crystal, symmetry, system, measured, theory, result
orthorhombic CaCl2, "Pnnm, no. 58", (110) surface, -, r2SCAN, ionization potential 7.8 eV
ScCuZnP2, "P3m1, no. 156", -, -, r2SCAN, shear modulus 61 GPa; Young's modulus E 152 GPa
Rb3K5Be8O12, "P1, no. 1", -, -, r2SCAN+rVV10, bulk modulus B0 52 GPa
ThMgSn, "I4/mmm, no. 139", -, -, r2SCAN, formation energy -0.5 eV atom⁻¹
Cu3Hg2S2Cl3, "C2/m, no. 12", "gap: HSE06, wavelength: 589, thickness: 500", -, "r2SCAN+rVV10 with independent particles and HSE06's gap, where absorption reaches 1 per μm", photon energy at which the absorption coefficient reaches 1 μm⁻¹ 1.99 eV
NaCoF3, P21/m, -, -, r2SCAN+U, formation energy -2.6 eV atom⁻¹
Ba3Ca2Sb3, "P6_3/mcm, no. 193", -, -, PBE, density 4.68 g/cc; energy relative to the most stable decomposition products 45 meV per atom; E_coh per atom 3.16 eV atom⁻¹; N(EF) 0.15 per eV per atom
H2BAsO5, "P1, no. 1", -, -, r2SCAN+rVV10, calculated direct gap Eg^dir 4.93 eV
Li2ReO3, "C2/c, no. 15", -, -, r2SCAN, calculated band gap 1.0 eV
NaBaO, P4/nmm, -, -, r2SCAN, volume 25 A^3/atom
MgCd3B4O10, P1, -, -, r2SCANh, formation energy -2.2 eV atom⁻¹
VBO3, P-1, -, -, PBE, density 4.48 g/cc; energy relative to the most stable decomposition products 61 meV per atom; E_coh per atom 6.47 eV atom⁻¹
BaAgTiRuO6, F-43m, -, -, HSE06, calculated band gap 0.9 eV
LiMnNiSn, "F-43m, no. 216", -, -, PBE, density 6.65 g/cc; E_coh per atom 3.43 eV atom⁻¹; N(EF) 0.36 per eV per atom
MgSiAs2, "P-42c, no. 112", -, -, r2SCAN, formation energy -0.4 eV atom⁻¹
CuScS2, "R3m, no. 160", -, -, r2SCAN, density 3.87 g/cc; E_coh per atom 4.92 eV atom⁻¹
RbTiO2F, "P4/mmm, no. 123", -, -, r2SCAN+rVV10, formation energy -3.1 eV atom⁻¹
tetragonal InTe, "I4/mcm, no. 140", -, InTe (Fm-3m): volume = 29.22 Å³/atom (diffraction), HSE06, volume 33 A^3/atom
2H-LiNbSe2, -, -, -, r2SCAN, shear modulus 50 GPa; Young's modulus E 122 GPa
Cu(OH)F, Pc, -, Cu(OH)F (P21/c): volume = 9.87 Å³/atom (diffraction), r2SCAN, volume 9 A^3/atom
Mn5GeO8, "Imm2, no. 44", -, -, r2SCAN, formation energy -1.9 eV atom⁻¹
NaNO3, "P-1, no. 2", -, -, DD-r2SCANH, "DD-r²SCANH direct–fundamental gap difference Eg,dir − Eg 0.16 eV"
Ac2NiCrO6, "I4/m, no. 87", -, -, r2SCAN+U, net magnetization 0.4 μ_B/atom
Rb3SbSe2F4, "C2, no. 5", -, -, r2SCAN+rVV10, density 4.21 g/cc; E_coh per atom 3.58 eV atom⁻¹